Computed values

formula  symmetry  method  remark  E_f [eV per atom]  lab value
GaPdY2  P4/mmm, tetragonal  PBEsol+SOC  doubtful: it includes the strain energy of another functional's geometry  -0.74  -
GaAsSe4  P-42c  LDA  doubtful: it relaxed to a cell whose proportions differ from the given one's by over 8%  -0.16  -
Al4In3Sb7  R3m, rhombohedral  mBEEF  doubtful: it includes the strain energy of another functional's geometry  -0.23  -
AlCTiW  P-3m1, trigonal  PET-MAD-S 1.6 (machine-learned potential)  -  -0.42  -
Hg2La3  I4/mmm, tetragonal  MS0  -  -0.53  -
digallium pentatelluride  I4/m, tetragonal  PBEsol  -  -0.21  -
AgInMgTi  P4mm, tetragonal  LAK  -  0.00  -
AlO6Sr2W  Fm-3m, cubic  RPA@r²SCAN  -  -2.99  -
Bi4SSeTe4  Cm, monoclinic  r²SCAN+D3(BJ)  -  -0.31  -
NbNi  P4/mmm, tetragonal  PBEsol  -  -0.17  Nb6.5Ni6.5 (alloy, R-3m): formation enthalpy = -293.8 kJ/mol (calorimetry)
WO3  P-421m  HSE06  -  -2.12  WO3 (P21/c): formation enthalpy = -200.84 kcal/mol (298 K, yellow form)
ordered ZnSe0.2Te0.8  Imm2, orthorhombic  PET-OMat-S (machine-learned potential)  -  -0.51  -
Ni3PdTl8  Pm-3m, cubic  HSE06  -  0.09  -
CuGa5Y  P4/mmm, tetragonal  MS2  -  -0.37  -
GaNaO4V  I-4, tetragonal  r²SCAN  -  -2.22  -
H4Li2Mg  I4/mmm, tetragonal  PBEsol  -  -0.20  -